DFT results

LDA gives a 2D sheet of Ag2Br6Rh (P-31m, #162) (layer number N = 1) a density of states within about 0.2 eV of the Fermi energy of 1.218 states/eV per atom. HISS+SOC predicts that Zn3MoN4 (Pmn21) has a calculated maximum gap around the Fermi energy of 3.994 eV and a calculated gap between the highest occupied and lowest unoccupied levels of 3.994 eV. r2SCAN gives AgAl2In3Se8 (P-4, #81) a theoretical density of 4.945 g/cm³, an average nearest-neighbor distance of 2.457 angstrom, a lattice constant a of 5.668 angstrom, a unit-cell edge length c of 11.89 angstrom, an average distance between In and its 4 nearest neighbours of 2.619 angstrom and an average distance between Al and its 4 nearest neighbours of 2.409 angstrom. PBEsol gives a (100)-oriented CoH3Sc surface (Cmcm, #63) (film 5.2 angstroms in thickness) a specific surface energy of 1.91 J m⁻². HSE06 gives MnSe8Ti4 (F-43m, #216) a maximum local spin moment of 4.320 μ_B. r2SCAN+SOC gives N6NbTi3Zr2 (P3m1, #156) a density of states within about 0.4 eV of the Fermi energy of 0.393 states/eV per atom. LDA predicts that a (100)-cut slab of HfSiW (approximately 10 Å thick) has a workfunction of 3.14 eV. PBEsol gives a neutral Pt-on-Au antisite in Ca2PtAuN (P4/mmm) (30-atom cell) a density of states within about 0.4 eV of the Fermi energy of 0.405 states/eV per atom. MACE-MPA-0 (machine-learned potential) predicts that AlFeN2V6 (Amm2, #38) has a S-wave velocity of the polycrystalline material of 3.215 km s⁻¹ and a Debye temperature from elastic wave velocities of 474.4 K. r2SCAN gives IrNiSr (Imma, #74) a lattice constant a of 5.259 angstrom, a lattice parameter b of 5.364 angstrom and a unit-cell edge length c of 7.572 angstrom. HSE06+D3(BJ) gives a Te-for-Br substitution (site 1 of 3) in Br2IZr (Amm2, #38) (site fraction 1/16) (remark: doubtful) a calculated maximum gap around the Fermi energy of 0.205 eV. PBEsol predicts that a (11-20)-oriented Hf4InMgN2 surface (P-6m2, #187) (film 8.0 angstroms in thickness) has a specific surface energy of 1.97 J m⁻². vdW-DF2 predicts that Cl substituting for O in CaCu6O8 (Fm-3m) (1 in 32) has a substitution energy E_sub of 1.64 eV. HISS predicts that a neutral vacant W site (next to 2 Mo, 1 Nb and 5 W) in Mo2NbW5 (C2/m, #12) (24-atom host supercell) has a density of states within about 0.4 eV of the Fermi energy of 0.419 states/eV per atom. HSE06 gives a S-for-O substitution (site 2 of 2) in AlO6Sc3 (R-3, #148) (site fraction 1/24) a lattice constant a of 8.721 angstrom, a unit-cell edge length c of 10.27 angstrom, a mean distance between the dopant and its 4 nearest neighbours of 2.414 angstrom and a ΔV/V (per-atom volumes) of 2.544 %. PET-OMat-S (machine-learned potential) predicts that Y5W2S12 (C2/m) has a bulk modulus B_0 of 77 GPa. MACE-MPA-0+D3(BJ) (machine-learned potential) gives a Te-for-S substitution in Ag2Bi2O2SSe (P4mm, #99) (site fraction 1/4) a substitution energy E_sub of 0.70 eV. r2SCAN-L gives Pd substituting for Cu in TiCu2Al (Fm-3m) (1 in 16) a density of states within about 0.4 eV of the Fermi energy of 0.435 states/eV per atom. r2SCAN gives a (001)-oriented AsIrTe surface (P21/c, #14) (film 12.4 angstroms in thickness) an E_vac − E_VBM of 4.91 eV. LDA gives Pb substituting for Sn (4-fold site) in Ca2Rh4GaSn3 (C222) (1 in 9) (remark: doubtful: it includes the strain energy of another functional's geometry) a substitution energy E_sub of 1.03 eV. r2SCAN predicts that a Sc-for-Nb substitution in A15 GeNb3 (dopant: Sc, 16.7%) has a mean distance between the dopant and its 14 nearest neighbours of 3.026 angstrom and a ΔV/V (per-atom volumes) of 2.812 %. r2SCAN gives a Cr-for-Y substitution in NiO3Y (Pnma, #62) (site fraction 1/8) (remark: doubtful: the cells may differ in a second way, such as a distortion that only some of them made, so their differences needn't come from the stated change) a density of states within about 0.4 eV of the Fermi energy of 0.132 states/eV per atom and a near-E_F spin polarization of 97.90 %. HSE12+SOC predicts that the (100) surface of SrTiN2 (P4/nmm) (5.8 Å film) has a calculated bandgap energy of 2.68 eV. When bulk SrTiN2 (P4/nmm) is measured, the band gap is 1.63 eV (polycrystal, optical absorption edge). BLYP+D3(BJ) gives a (111)-oriented Cs2I6Po surface (Fm-3m, #225) (film 6.8 angstroms in thickness) a specific surface energy of 0.24 J m⁻².